First-principles data

| Formula | Space group | Case | Theory | Remark | Result | measured |
|---|---|---|---|---|---|---|
| Sb2S2Te | R3m | sheet, 2 layers | HISS | - | theoretical direct band gap 0.721 eV; reciprocal of the direction-averaged inverse hole effective mass 0.494 mₑ | - |
| GeMgO3 | P21/m, no. 11 | two-dimensional crystal, 2 layers | HSE06+D3 | - | theoretical direct band gap 5.569 eV | bulk GeMgO3 (Pbca): optical gap 5.68 eV (polycrystal, 295 K, diffuse reflectance) |
| (10-10) CaO3Sr2 surface | P-3m1, no. 164 | 12.3 Å film | HSE06 | - | theoretical direct band gap 2.359 eV | - |
| GaO4V | Cmcm, no. 63 | - | HSE06 | - | theoretical direct band gap 4.986 eV | - |
| Hf3Se8Sn | P2/m, no. 10 | two-dimensional crystal, 1 layer | HSE06+D3 | - | theoretical direct band gap 1.094 eV | - |
| HfPt4S2Se8 | Cm, no. 8 | - | HSEsol | - | theoretical direct band gap 0.610 eV | - |
| F6Li2Zr | P-31m, no. 162 | - | HSE06 | - | theoretical direct band gap 9.232 eV | - |
| FrPbCO3F | P-6m2 | (11-20) surface, 5.4 Å film | HSE06 | - | theoretical direct band gap 4.854 eV | - |
| O2SrZn | R-3m, no. 166 | - | r²SCAN | - | theoretical direct band gap 3.352 eV | O2SrZn (Pnma): band gap 3.95 eV (nanostructure, optical absorption edge) |
| BPSe4 | I-4 | - | PBEsol | - | theoretical direct band gap 1.470 eV | - |
| (100) AlAsIn2Sb2 surface | I-4m2, no. 119 | 6.6 Å film | PBEsol | doubtful: the gap is so narrow that the bands may be crossed or inverted | theoretical direct band gap 0.628 eV | - |
| CsRbOsO4 | I-4 | (100) surface, 6.6 Å film | HSE06 | - | theoretical direct band gap 2.588 eV | - |
| Ga3NP2 | Imm2 | (010) surface, 10.9 Å film | HSEsol | - | theoretical direct band gap 1.096 eV | - |
| In5GaAs2Sb4 | C2 | - | HISS | - | theoretical direct band gap 0.377 eV; reciprocal of the direction-averaged inverse hole effective mass 0.065 mₑ | - |
| (11-20) AsBr6KLi2 surface | R-3, no. 148 | 13.4 Å film | LDA | - | theoretical direct band gap 2.622 eV | - |
| (100) HgMgSe2 surface | Pna21, no. 33 | 11.1 Å film | HSE06 | - | theoretical direct band gap 2.155 eV | - |
| Cd2OSe | I-42d, no. 122 | - | HSE06 | - | theoretical direct band gap 0.833 eV | - |
| AuRuTa | I4mm, no. 107 | - | HSE06 | - | theoretical direct band gap 0.806 eV; reciprocal of the direction-averaged inverse hole effective mass 0.191 mₑ | - |
| (100) tetragonal ClOY surface | P4/nmm, no. 129 | 9.7 Å film | HSE06@PBE | - | theoretical direct band gap 5.998 eV | - |
| Ge2MgO6Sn | R3, no. 146 | two-dimensional crystal, 2 layers | HISS | - | theoretical direct band gap 4.860 eV | - |
| (100) Hg3Te5Zn2 surface | I-4m2, no. 119 | 8.9 Å film | rMS-RPBEl | - | theoretical direct band gap 0.945 eV | - |
| (010) BeCl3Rb surface | Cmc21, no. 36 | 13.7 Å film | LDA | - | theoretical direct band gap 4.577 eV | - |
| (100) GeO6ScTa surface | P42nm, no. 102 | 9.3 Å film | HSEsol | - | theoretical direct band gap 4.255 eV | - |
| (001) CsI3Yb surface | Pnma, no. 62 | 16.6 Å film | HSE06 | 4f levels left out | theoretical direct band gap 4.727 eV | - |